DFT results

compound; symmetry; system; functional; remark; result
tetragonal Co₄Al₃Si; P4/mmm, #123; -; r²SCAN; -; magnetic moment 0.20 μB per atom
orthorhombic MoSiB(010) surface; Cmcm, #63; slab: large; the study of adsorption in BEEF-vdW (on RPBE's structures); -; BEEF-vdW ensemble uncertainty in the H adsorption energy 0.08 eV
hexagonal InGaSe₃(0001) surface; P6₁, #169; -; r²SCAN; may be polar; surface energy per unit area 0.38 J m⁻²
Y2O2(O2); C2/m; -; an estimate of Ce³⁺'s light (PBEsol ΔSCF and a learned potential's force constants); -; "estimated Stokes shift for trivalent cerium 0.37 eV; estimated bandwidth of each component of the Ce³⁺ emission doublet at 300 K 284 meV"
triclinic Cs₃(O₂)₂; P1̄, #2; -; r2SCAN+rVV10; the magnetic order is undecided; "largest atomic magnetic moment 0.31 μ_B; saturation magnetisation μ_0M_s 0.07 T; Fermi-level spin polarization magnitude 100 %"
Ba(NO3)Cl; Pnma; -; HSE; -; calculated band gap 4.82 eV
triclinic CaNbO₄; P1̄, #2; -; HSEsol; -; magnetic moment 0.00 μB per atom
tetragonal Fe₇Al(114) surface; I4/mmm, #139; -; r²SCAN; -; surface energy per unit area 2.43 J m⁻²